Computed values

At the r2SCAN+rVV10 level, trigonal RbNaSn₂Sb₂ [P3m1] shows a V/N of 34.6 Å3/atom.
According to vdW-DF-cx, rhombohedral Ag₄Sn [R3̄m] has a V/N of 18.5 Å3/atom.
At the r2SCAN level, rhombohedral SrSnN₂ [R3̄m] shows a V/N of 14.4 Å3/atom.
According to r2SCAN, monoclinic KMn₄O₈ [Cm] has a V/N of 10.7 Å3/atom.
According to r2SCAN0, trigonal AlGeO₃ [P3̄1m] has a V/N of 11.4 Å3/atom.
According to r2SCAN, orthorhombic NbNCl [Pmmn] has a V/N of 18.5 Å3/atom.
According to r2SCAN+rVV10, monoclinic TeS₂O₈ [C2] has a V/N of 13.2 Å3/atom.
At the r2SCAN level, monoclinic ScMnCo₂Si₂ [P2₁/m] shows a V/N of 13.2 Å3/atom.
At the PBEsol level, CaGa2O4 [Pnma] shows a V/N of 12.3 Å3/atom. Measurements on CaGa2O4 (P21/c) find a volume of 13.29 Å³/atom (diffraction).
According to vdW-DF-cx, rhombohedral In₂Sn₂Te₃ [R3̄m] has a V/N of 31.2 Å3/atom.
At the r2SCAN+rVV10 level, RbTiO(NO3)3 [P21] shows a V/N of 14.3 Å3/atom.
At the r2SCAN+rVV10 level, tetragonal Be₅GeAs₂Se₄ [P4̄m2] shows a V/N of 17.9 Å3/atom.
According to r2SCAN+U, tetragonal PbBiMnO₄ [P4̄2₁c] has a V/N of 16.1 Å3/atom.
At the r2SCAN level, tetragonal Dy₂MgSn₂ [P4/mbm] shows a V/N of 26.1 Å3/atom.
According to r2SCAN, cubic Ag₃VSe₄ [P4̄3m] has a V/N of 29.3 Å3/atom.
According to r2SCAN+rVV10, cubic GeIrTe [P2₁3] has a V/N of 20.0 Å3/atom.
At the r2SCAN level, rhombohedral GeCl₃ [R3̄c] shows a V/N of 24.3 Å3/atom.
According to r2SCAN+rVV10, HgZn4Te5 [Cmc21] has a V/N of 29.3 Å3/atom.
According to r2SCAN+rVV10, hexagonal CsCu₃Se₃ [P6₃/mcm] has a V/N of 35.1 Å3/atom.
According to r2SCAN, rhombohedral HfWC₂ [R3̄m] has a V/N of 11.2 Å3/atom.
At the r2SCAN level, hexagonal perovskite Ba₅Ta₄O₁₅ shows a V/N of 14.4 Å3/atom. In experiments on it, the volume is 14.29 Å³/atom (298 K, diffraction).
According to r2SCAN, BP7O10N6 [P1] has a V/N of 12.0 Å3/atom.
At the r2SCAN level, HfZrCu2 [Cm] shows a V/N of 17.1 Å3/atom.
At the r2SCAN level, cubic Li₂CuAs [F4̄3m] shows a V/N of 13.1 Å3/atom.